Q: What does r²SCAN give for Ca6CBi2 [Fm-3m]?
A: The shear modulus of elasticity is 30 GPa and the Young modulus is 70 GPa.

Q: What does r²SCAN give for rutile-type SiO2?
A: The shear modulus of elasticity is 226 GPa and the Young modulus is 546 GPa.
Experimentally, it has a shear modulus of 220 GPa (ultrasonic sound velocities) and a Young's modulus of 531 GPa (ultrasonic sound velocities).